Computed values

Al4CuTi (space group I4/mmm) by PBEsol → bulk modulus 117 GPa
Y5In2O2 (space group Imma) by r2SCAN with the coupling to phonons → Sommerfeld coefficient γ in r2SCAN, with any correction for spin-orbit coupling 12.27 mJ/(mol K²)
Mg3N3OW (space group Pm-3m) by r2SCAN → volume 9.5 Å³/atom
TiNb3Te3I5 (space group Cm) by HSE06 → computed least direct gap 1.12 eV
WSeS (space group P-3m1), carriers: holes by PBEsol, with the gap widened to HSE06's → electronic permittivity with the gap widened to HSE06's 11.5, static permittivity with the gap widened to HSE06's 11.6
Al4Ir3Os (space group Im-3m), spin-orbit: if heavy by the Boltzmann equation for a metal (on r2SCAN's electron-phonon coupling, with PBEsol's spin-orbit correction) → phonon-limited resistivity at 300 K in r2SCAN, with any correction for spin-orbit coupling 2.34 μΩ cm, phonon-limited resistivity at 300 K along the best direction in r2SCAN, with any correction for spin-orbit coupling 2.34 μΩ cm, ratio of the highest to the lowest resistivity by direction in r2SCAN, with any correction for spin-orbit coupling 1.00, mean free path of electrons at 300 K in r2SCAN, with any correction for spin-orbit coupling 76.3 nm, Drude lifetime of the electrons at 300 K in r2SCAN, with any correction for spin-orbit coupling 69.5 fs, resistivity at 300 K of a square wire 8 nm wide in r2SCAN, with any correction for spin-orbit coupling 21.6 μΩ cm
La2Mo3O12 (space group C2/c) by HSE06 → volume 15.3 Å³/atom; vs experimental value: volume = 15.21 Å³/atom (diffraction)
HgIn(01-12) (space group R-3m) by r2SCAN+rVV10 → work function 4.11 eV